At the r²SCAN level, hexagonal boron nitride ((0001)-plane biaxial strain: -1%) shows a calculated band gap of 4.2 eV. As measured, unstrained BN (hexagonal, P63/mmc) has a band gap of 6.0 eV.

At the HSE06@PBE level, trigonal Zn$_8$S$_7$Se in P3m1 shows a calculated band gap of 2.8 eV.

At the LAK level, orthorhombic vanadium tantalum silicide VTa$_2$Si$_6$ in Fmmm shows a calculated band gap of 0.0 eV.

At the PBE0 level, monoclinic hafnium titanium oxide HfTi$_3$O$_8$ in Pm shows a calculated band gap of 5.2 eV.

At the GGA-PBE level, hexagonal lutetium lanthanum ruthenium silicide LuLaRu$_6$Si$_4$ in P6/mmm ((0001)-plane biaxial strain: -3%) shows a calculated band gap of 0.0 eV.

At the GW (G₀W₀@PBE) level, orthorhombic barium lead tin oxide BaPbSn$_2$O$_6$ in Amm2 shows a calculated band gap of 2.0 eV.

At the HSE level, orthorhombic hafnium vanadium selenide HfVSe$_4$ in Cmmm (uniaxial [100] strain of +3%) shows a calculated band gap of 0.0 eV.

At the DFT-LDA level, rhombohedral magnesium zinc sulfide MgZnS$_2$ in R3m shows a calculated band gap of 2.4 eV.

According to HSE06@PBE, triclinic magnesium cadmium zinc selenide Mg$_3$Cd$_2$ZnSe$_6$ in P1 (Cm-type order, 50% pairs of dissimilar atoms) has a calculated band gap of 2.4 eV.

At the HSE06@PBE level, trigonal Cd$_4$Hg$_2$SeS$_5$ in P3m1 shows a calculated band gap of 1.1 eV.

According to GGA-PBEsol, monoclinic AgMgBO$_3$ in C2/c (fixed NaMgBO$_3$ cell) has a calculated band gap of 0.8 eV.

At the GGA-PBEsol level, monoclinic cesium aluminum gallium sulfide Cs$_2$AlGaS$_4$ in C2 ((001)-plane biaxial strain: -2.4%) shows a calculated band gap of 3.2 eV.

According to r²SCAN, half-Heusler MgCuSb in F$\bar{4}$3m ((001)-plane biaxial strain: -1.5%) has a calculated band gap of 0.0 eV.

According to GGA-PBE, monoclinic Hf$_3$SiO$_8$ in C2/m ((010)-plane biaxial strain: +2%) has a calculated band gap of 2.7 eV.

According to rev-vdW-DF2, cubic Si$_7$Ge in P$\bar{4}$3m has a calculated band gap of 0.4 eV.

At the PBE0 level, trigonal Hg4SSeTe2 in P3m1, trigonal shows a calculated band gap of 0.4 eV.

According to GGA-PBEsol, rock-salt yttrium nitride in Fm$\bar{3}$m (uniaxial [110] strain of -0.8%) (remark: doubtful: the gap is so narrow that the bands may be crossed or inverted) has a calculated band gap of 0.0 eV. Measurements on unstrained YN (Fm-3m) find a band gap of 1.5 eV.

At the HSE level, rhombohedral indium chloride In$_5$Cl$_9$ in R$\bar{3}$c shows a calculated band gap of 3.6 eV.

According to GW (G₀W₀@PBE), trigonal MgZnSSe in P3m1 has a calculated band gap of 2.8 eV.

At the PBE0 level, WMoSe3Te in P3m1 shows a calculated band gap of 1.7 eV.

According to vdW-DF-cx, monoclinic Mo$_4$SSe$_7$ in Pm (+2% strain along [100], no Poisson relaxation) has a calculated band gap of 0.7 eV.

At the GGA-PBEsol level, ε-Fe2N-type ditungsten carbide ((10$\bar{1}$0)-plane biaxial strain: +2.4%) shows a calculated band gap of 0.0 eV. Measurements on unstrained W2C (orthorhombic, Pbcn) find a band gap of 0 eV (metallic, no gap).

At the r²SCAN level, monoclinic nickel aluminum fluoride NiAlF$_5$ in C2/m shows a calculated band gap of 2.9 eV.

According to DFT-LDA, γ-gallium selenide ((0001)-plane biaxial strain: +1.2%) has a calculated band gap of 0.4 eV. When unstrained GaSe (R3m) is measured, the band gap is 2.0 eV.